Formula	Symmetry	System	Theory	Calculated bandgap energy [eV]	expt.
antifluorite Rb2O	Fm-3m, no. 225	-	hybrid DFT (HSE06)	2.8	-
ferroselite (FeSe2)	-	+2% uniaxial strain along [001], other dimensions held	HSEsol	1.5	unstrained FeSe2 (orthorhombic, Pnnm): band gap = 1.0 eV
tetragonal YGaN2	P-4m2, no. 115	-	GW (G0W0 from PBE)	1.2	-
iodargyrite (AgI)	-	-	PBE0	3.2	band gap = 2.8 eV
zinc-blende AlAs	-	-	DFT (PBEsol)	1.3	band gap = 2.16 eV (cubic, indirect)
cubic SrF2	Fm-3m, no. 225	-	HSE06+D3(BJ)	9.1	-
zinc-blende BP	F-43m, no. 216	at 2 GPa	DFT-LDA	1.1	BP (F-43m) at ambient pressure: band gap = 2.0 eV (300 K)
trigonal ordered In0.75Al0.25N	P3m1, no. 156	-	r2SCANh	1.2	-
tetragonal YScN2	P4/nmm, no. 129	-	hybrid DFT (HSE06)	1.0	-
cristobalite-type BPO4	-	-	GLLB-SC	11.6	-
wurtzite GaN	-	-	DFT-LDA	2.1	band gap = 3.42 eV (wurtzite, 300 K)
B1 KH	-	-	hybrid DFT (HSE06)	4.3	-
NaTl-type AlLi	-	-1.5% uniaxial strain along [111]	DFT (r2SCAN)	0.0	unstrained AlLi (NaTl type, Fd-3m): band gap = 0 eV (metallic, no gap)
L12 Pb3Na	-	-	DFT (PBEsol)	0.0	band gap = 0 eV (cubic, a metal, no gap)
CsCl-type RbBr	Pm-3m, no. 221	on the lattice of CsBr	DFT-LDA	3.8	unstrained RbBr (Fm-3m): band gap = 7.2 eV
A15 Ta3Sb	-	-	DFT (r2SCAN)	0.0	band gap = 0 eV (a metal, no gap)
monoclinic GaAl2Cu3O6	C2/m, no. 12	-	DFT-LDA	1.8	-
hexagonal NbNaS2	P6_3/mmc, no. 194	-1% uniaxial strain along [0001]	optB88-vdW	0.7	-
rock-salt CaSe	Fm-3m	-1% biaxial strain in the (001) plane	PBE0	3.6	unstrained CaSe (NaCl structure, Fm-3m): band gap = 3.85 eV (2 K, indirect, X-Gamma)
hcp Re	P63/mmc	+3% biaxial strain in the (10-10) plane, other dimensions held	DFT (PBEsol)	0.0	unstrained Re (P63/mmc): band gap = 0 eV (a metal, no gap)
monoclinic Cu3InY2O6	C2/m, no. 12	-	hybrid DFT (HSE06)	3.3	-
w-AlN	-	-	GW (G0W0 from PBEsol)	5.8	band gap = 6.2 eV (wurtzite, 300 K, direct)
rock-salt NbC	Fm-3m, no. 225	at 2.5 GPa	DFT (PBEsol)	0.0	NbC (Fm-3m) at ambient pressure: band gap = 0 eV (a metal, no gap)
vacancy-ordered double perovskite Cs2SnCl6	Fm-3m	-	GLLB-SC	5.0	band gap = 3.9 eV (vacancy-ordered double perovskite)
hexagonal LiBC	P6_3/mmc, no. 194	-0.5% uniaxial strain along [1-100]	DFT (PBE)	0.8	-
stishovite (SiO2)	-	-	PBE0	8.0	optical gap = 8.75 eV (single crystal, 290 K, optical absorption threshold)
LaAl2Sb2	P-3m1	-	DFT (r2SCAN)	0.0	-
tetragonal AlBN2	P-4m2, no. 115	+3% shear strain between [001] and [100]	HSE06@PBE	3.9	-
tetragonal ordered Mg0.75Zn0.25O	P4/mmm, no. 123	-1.6% biaxial strain in the (001) plane	PW91	2.5	-
zinc-blende CdSe	F-43m	-	DFT (PBE)	0.6	band gap = 1.7 eV (zincblende, 300 K)
boron subarsenide (B6As)	-	-	hybrid DFT (HSE06)	3.4	band gap = 3.47 eV
rock-salt MgS	Fm-3m	-	DFT (PBEsol)	2.7	-